DFT results

Q: What does PET-MAD-S 1.6 (machine-learned potential) give for In3B4P4As3 (R3m)?
A: The volume per atom is 17.6 Å³ per atom.

Q: What does rVV10 give for triclinic As4SO3 (No. 1)?
A: The volume per atom is 19.2 Å³ per atom.

Task: estimate the hybrid DFT (HSE06) result for cubic RhZn (No. 221).
Answer: volume per atom 13.4 Å³ per atom

In experiments on unstrained MgGeO3 (C2/c), the volume is 10.88 Å³/atom (293 K, diffraction).
Task: estimate the rigid-ion Morse (force field) result for post-perovskite MgGeO3 (Cmcm) (+0.5% biaxial strain in the (100) plane).
Answer: volume per atom 9.5 Å³ per atom

Q: What does DFT (PBEsol) give for tetragonal MnFePt2 (No. 119)?
A: The volume per atom is 13.6 Å³ per atom.

Q: What does DFT (PBEsol) give for tetragonal IrAgCu2 (No. 123) (at 2.5 gigapascals)?
A: The volume per atom is 13.2 Å³ per atom.

Q: What does PET-MAD-S 1.6 (machine-learned potential) give for Sb3AlN3As (Pm)?
A: The volume per atom is 19.3 Å³ per atom.

Q: What does OFR2 give for monoclinic Na2YBiO4 (No. 10) (at 2.5 gigapascals)?
A: The volume per atom is 13.8 Å³ per atom.